DFT results

| crystal | symmetry | system | measured | theory | remark | computed smallest direct gap [eV] |
|---|---|---|---|---|---|---|
| ZnV2O6 | Amm2 | - | ZnV2O6 (C2/m): smallest direct gap = 2.6 eV (powder, diffuse reflectance) | HSE06 | - | 3.394 |
| Mg2Ge2Sb3P | C2, #5 | - | - | r2SCAN-L | - | 0.765 |
| Ca2NiN2 | C2/m | +1% uniaxial strain along [010] | - | HISS | doubtful | 0.895 |
| CsRb2Ag3BiSb | R3m, #160 | - | - | WC | - | 1.234 |
| Li2Nb2Se3S | P3m1, #156 | - | - | TASK | - | 1.319 |
| Cl | Cmce, #64 | at 1.5 GPa | - | QSGW | - | 6.867 |
| C4H8I4Sn | P-421c, #114 | +0.5% biaxial strain in the (110) plane | - | DD-r2SCANH | - | 5.627 |
| MgCN2 | R-3m, #166 | -3% uniaxial strain along [0001], other dimensions held | - | evGW0@r2SCAN | - | 6.869 |